At the r²SCAN level, Ir2Ba4O9(10-10) surface (space group P-3m1, #164) (outermost layer half a layer of O, subsurface O) shows a workfunction of 4.65 eV.
At the r2SCAN+rVV10 level, the (0001) surface plane of rhombohedral graphite (C) (outermost layer C, subsurface C) shows a workfunction of 4.31 eV. Experimentally, C (graphite (HOPG), P63/mmc) has a work function of 4.56 eV ((0001) face, UPS secondary electron cut-off).
According to r²SCAN, B2 CoFe(110) surface (space group Pm-3m, #221) (outermost layer CoFe, subsurface CoFe) has a workfunction of 4.92 eV.
According to r²SCAN, the (110) surface of Mg4CuGa (space group I422) (ending in Mg over CuGa) has a workfunction of 3.69 eV.
At the r²SCAN level, GaCu3La2(001) surface (space group Fmmm, #69) (outermost layer half a layer of CuGa, subsurface 2 La) shows a workfunction of 3.47 eV.
According to r2SCAN+rVV10, La6P5F(001) surface (space group C2/m, #12) (outermost layer half a layer of P2F, subsurface 3 La) has a workfunction of 3.92 eV.
At the r²SCAN level, Fe4ScSi2(010) surface (space group Pnnm, #58) (outermost layer half a layer of Sc, subsurface Fe) shows a workfunction of 3.76 eV.
According to r²SCAN, Rh2LaSi2(001) surface (space group I4/mmm, #139) (outermost layer La, subsurface Si) has a workfunction of 2.47 eV.
According to r²SCAN, the (010) surface of Y2CoB10 (space group Pbam) (ending in B over B and B) has a workfunction of 5.21 eV.
At the r²SCAN level, the (0001) surface of Y4RhZn2Al (space group R-3m) (ending in half a plane of Zn over Y) shows a workfunction of 3.29 eV.
According to r²SCAN, AgTh2(110) surface (space group I4/mcm, #140) (outermost layer 2 Th, subsurface Th) has a workfunction of 2.98 eV.
According to r²SCAN, the (011) surface of LiB6C (space group Amm2) (ending in 2 C over Li) has a workfunction of 3.95 eV.
At the r²SCAN level, the (111) surface of La21Mn8C12Bi7 (space group Fm-3m) (ending in Mn over 3 C) shows a workfunction of 2.92 eV.
At the r²SCAN level, Ga2Rh5As(100) surface (space group Pbam, #55) (outermost layer Rh, subsurface Rh and Ga) shows a workfunction of 4.56 eV.
At the r²SCAN level, the (111) surface of Ni3O4 (space group Fd-3m) (ending in Ni over Ni and 4 O) shows a workfunction of 3.38 eV.
At the r²SCAN level, Al3FeLa3Ge2(11-20) surface (space group P-62m, #189) (outermost layer 2 Al, subsurface FeGe2) shows a workfunction of 4.30 eV.
According to r²SCAN, NbCaO3(10-11) surface (space group R3c, #161) (outermost layer O, subsurface Ca) has a workfunction of 1.78 eV.
According to r²SCAN, L21 InAg2La(111) surface (outermost layer half a layer of Ag, subsurface In) has a workfunction of 4.09 eV.
According to r2SCAN+rVV10, the (011) surface of K6ZnBi5 (space group Pmmn) (ending in K over KBi and K) has a workfunction of 2.06 eV.
At the r²SCAN level, the (11-20) surface of La2YMg6 (space group P6/mmm) (ending in Mg (out of 3 Mg) over 2 Mg (out of 3 Mg) and La2Y) shows a workfunction of 3.35 eV.
At the r²SCAN level, Ti3O(0001) surface (space group P312, #149) (outermost layer 2 O, subsurface 3 Ti) shows a workfunction of 4.58 eV.
According to r2SCAN+rVV10, the (010) surface of In2Se (space group Pnnm) (ending in In over Se) has a workfunction of 4.15 eV.
At the r²SCAN level, Cd2Au4Ce(110) surface (space group I4/mmm, #139) (outermost layer CeAu2, subsurface Au) shows a workfunction of 3.69 eV.
According to r²SCAN, Al2Pt3Sr(11-21) surface (space group P6/mmm, #191) (outermost layer Pt, subsurface SrPt2Al2) has a workfunction of 4.12 eV.
At the r²SCAN level, the (101) surface of ZrNiGa2 (space group I4mm) (ending in Ni over 3 Ga) shows a workfunction of 4.35 eV.
At the r²SCAN level, Tc7U4Si6(110) surface (space group Im-3m, #229) (outermost layer U2TcSi2, subsurface 2 Tc) shows a workfunction of 3.41 eV.
At the r²SCAN level, Zn3Ni2Sc3(11-20) surface (space group P-62m, #189) (outermost layer 2 Zn, subsurface 2 Ni) shows a workfunction of 4.07 eV.
According to r²SCAN, Zn3CuNi2(100) surface (space group P4/mmm, #123) (outermost layer 3 Zn, subsurface Ni2Cu) has a workfunction of 3.64 eV.
At the r²SCAN level, Al2NbTi3C2(0001) surface (space group P3m1, #156) (outermost layer Ti, subsurface C and Nb) shows a workfunction of 4.58 eV.
According to r²SCAN, the (001) surface of Zr4N (space group Cmce) (ending in Zr over 2 Zr) has a workfunction of 4.29 eV.
At the r²SCAN level, the (10-10) surface of YMgPd (space group P-62m) (ending in Y over Pd) shows a workfunction of 3.14 eV.
According to r²SCAN, the (100) surface of Y4Ge3 (space group I-43d) (ending in half a plane of Ge over 2 Y) has a workfunction of 2.71 eV.